First-principles data

Zr4CN3 (#221) by PBE → density of states within about 0.2 eV of the Fermi level 0.298 states/eV per atom
tetragonal PbTiO3 (P4mm) by PBEsol (remark: doubtful) → lattice constant c 4.190 Å, mean distance from the Pb site to its 12 nearest neighbours 2.843 Å; vs measured: a = 3.896, c = 4.136 Å (tetragonal perovskite type)
CdCuO2 (P21/m) by PBE+D3(BJ) → density 6.737 g/cm³, mean distance to the nearest neighbour 1.992 Å, lattice constant a 3.514 Å, lattice constant b 3.963 Å, lattice constant c 7.362 Å, β of the conventional cell 90.14 °
Mg2ZrSiO6 (R3) by LDA → electron effective mass 0.92 electron masses
Cs2MnF6 (Fm-3m) by rVV10+U → largest spin moment on one atom 2.893 μB
TiO2 (P42/mnm), on the lattice of HfO2 by PBEsol0 → calculated band gap 3.6 eV; vs measured: unstrained TiO2 (rutile, P42/mnm): band gap 3.05 eV (approximate)
indium monosulfide (InS) (#12), lattice fixed to that of InSe by PBE+D3(BJ) → lowest optical phonon at the zone centre (negative if imaginary) 64.68 cm⁻¹
PtNi3Al4 (#123) by PBEsol → formation energy -0.7 eV per atom
ordered Sn0.25Si0.75 (#160), +1% [11-20] uniaxial strain by PET-OMAD-S (machine-learned potential) (remark: without LO-TO splitting) → highest zone-center phonon 452 cm⁻¹
WMoSe3Te, nanosheet, uniaxially strained in-plane by +1.5%, normal to a shortest lattice vector by PBE (remark: doubtful) → ionization energy 5.3 eV
R-phase bismuth ferrite, +0.5% isotropic strain within the (0001) plane by PBE → volume 13 Å³ per atom; vs measured: unstrained BiFeO3 (R3c): volume 12.36 Å³/atom (296 K, diffraction)
copper indium oxide (CuInO2) (#99) by PBE → density of states within about 0.2 eV of the Fermi level 0.361 states/eV per atom, mean Fermi velocity 4.946 10⁵ m/s
H2SeO3 (#1), P = 4 GPa by rev-vdW-DF2 → calculated smallest direct gap 4.353 eV
4H-SiC (P63mc), started as P63mc (form 2) by r2SCAN → density 3.225 g/cm³, mean distance to the nearest neighbour 1.884 Å, lattice constant a 3.077 Å, lattice constant c 10.07 Å, shortest distance from Si to another atom 1.883 Å; vs measured: density 3.2 g/cm³ (4-layer polytype, ceramic, sintered, mixed 4H/6H, powder with 1.69 wt% O), a = 3.073, c = 10.115 Å (4H)
Y2GaAlN4 (P3m1) by WC → calculated band gap 1.1 eV
RuIr (#187), +0.5% isotropic strain within the (10-10) plane by PBEsol → calculated band gap 0.0 eV
ordered MoS1.5Se0.5 (#11), +2.4% equibiaxial strain in (001), other strain components zero by LDA → energy relative to the unstrained cell 17.66 meV/atom, mean in-plane stress, positive in tension 6.372 GPa
Ba2Fe4P3Br3 (Amm2) by PET-OMat-S (machine-learned potential) (remark: without LO-TO splitting) → highest zone-center phonon 366 cm⁻¹
MgSn5O6 (#8), P = 9 GPa by SCAN (remark: doubtful: the gap is so narrow that the bands may be crossed or inverted) → calculated smallest direct gap 0.656 eV
Hg2SSe (P-4m2), +1% uniaxial strain along [001] by r2SCAN → lowest optical phonon at the zone centre (negative if imaginary) 13.92 cm⁻¹
Cu2InGaO4 (#164) by GW (G₀W₀@PBE) → calculated band gap 1.4 eV
HfTe2, sheet, on the lattice of VTe2 by PBE → calculated band gap 0.0 eV
ferroelectric lithium tantalate, +0.75% isotropic strain within the (0001) plane by PBEsol → calculated smallest direct gap 3.702 eV; vs measured: unstrained LiTaO3 (R3c): smallest direct gap 4.9 eV (298 K)
ordered Zr0.75Ti0.25O2 (#38) by LDA (remark: doubtful) → electron effective mass 1.26 electron masses